AgCu₄NiSn₂ (space group Pmm2), [010] axis strained uniaxially by -2% by MACE-MPA-0 (machine-learned potential) => average volume per atom 14.9 Å3/atom
ordered SnTaTe₀.₂₅Se₀.₇₅ (space group I4mm), -1% equibiaxial strain in (001) by r2SCAN+D3(BJ) => average volume per atom 22.7 Å3/atom
Ni7Mg (space group Fm-3m), -0.5% biaxial strain in the (001) plane by PET-OMat-S (machine-learned potential) => average volume per atom 11.2 Å3/atom
C₄H₆N₄O₃S₂ (space group P-1) by MACE-MPA-0+D3(BJ) (machine-learned potential) (remark: doubtful: it relaxed to a cell whose proportions differ from the given one's by over 8%) => average volume per atom 11.5 Å3/atom [expt.: volume 10.81 Å³/atom (100 K, diffraction)]
Tm₂PdPtP₂ (space group P-4m2) by PET-OMat-S (machine-learned potential) => average volume per atom 20.1 Å3/atom
LaSF (space group P4/nmm) by PBEsol => average volume per atom 18.4 Å3/atom [expt.: volume 19.09 Å³/atom (diffraction)]
TiZr6Bi (space group R-3) by PBEsol => average volume per atom 21.7 Å3/atom
AgAl₄ (space group R-3m) by PBEsol => average volume per atom 16.2 Å3/atom